DFT results

delta-GaSe [P63mc], sheet, 3 layers | HSE06@PBE | ionisation energy 5.68 eV [measured: GaSe (P-6m2): ionisation energy 5.4 eV (ultraviolet photoemission in ultrahigh vacuum)]
Co2NiSi6(100) slab [I4/mmm, no. 139], t_film = 7.6 Å | PBE | nearest-neighbor distance averaged over all atoms 2.315 Å | film thickness t from the outermost nuclear positions 6.058 Å | minimum atomic pair distance r_min 2.264 Å